compound	symmetry	case	lab value	functional	remark	calculated band gap [eV]
Zn4CdMgO6 (0 1 0) surface	No. 8	15.1-Å-thick slab	-	DFT-PBE	-	1.17
1T-hafnium disulfide	-	two-dimensional (2D) nanosheet, 2-layer	bulk HfS2 (P-3m1): band gap 2.02 eV (300 K, transmittance and thermoreflectance)	DFT (LDA)	-	0.99
magnesium oxide (0 0 1) surface	-	12.5-Å-thick slab	bulk MgO (Fm-3m): band gap 7.8 eV (direct)	HSE06@PBE	-	5.26
silver	-	(10-10)-oriented film, about 7 Å thick, with aluminum in place of the outermost silver	-	WC	-	0.00
TiGeSi2O8	C2	-	-	AM05	-	4.42
CaN2	I4/mmm	(100) surface, 7.1 Å film	-	PBE+D4	-	0.00
Ge2N2O	No. 36	-	-	RPBE	-	2.53
zinc blende Si0.5Ge0.5 (1 1 0) surface	No. 216	slab thickness 6.0 Å, H-passivated	Si0.5Ge0.5 (alloy, amorphous): optical gap 1.45 eV (film, hydrogenated a-Si,Ge:H, about 50 at.% Ge, glow discharge, Tauc plot)	HSE06@PBE	-	2.17
chlorargyrite (silver chloride)	-	-	band gap 3.2 eV (indirect)	HSE06@PBE	-	2.36
ZnHgMgS3 (11-20) surface	No. 156	6.0-Å-thick slab	-	DFT-PBEsol	-	1.97
magnesium cobaltite	No. 63	-	-	HSEsol	-	2.83
beta-GaS	P63/mmc	sheet, 2 layers	GaS (2H hexagonal, P63/mmc): band gap 2.7 eV (few layers, 5 layers, spectroscopic imaging ellipsometry)	PBE0@PBE	-	3.50
Al9Ga2InN12	No. 157	-	-	DFT-r2SCAN	-	3.31
In5N2P2As (1 0 0) surface	No. 119	5.9-Å-thick slab	-	DFT (LDA)	doubtful: the gap is so narrow that the bands may be crossed or inverted	0.06
bismuth oxyselenide (1 0 1) surface	No. 139	7.4-Å-thick slab	-	HSE06@PBE	-	2.60
HfZrV2S8	P1	-	-	DFT (LDA)	-	0.00